Computed values

compound & space group & system & functional & remark & work function [eV] & experiment \\
\hline
rhombohedral graphite (carbon) & No. 166 & two-dimensional crystal, 4 layers & r2SCAN & doubtful & 4.35 & C (graphene monolayer, P63/mmc): work function 4.4 eV (monolayer, UPS) \\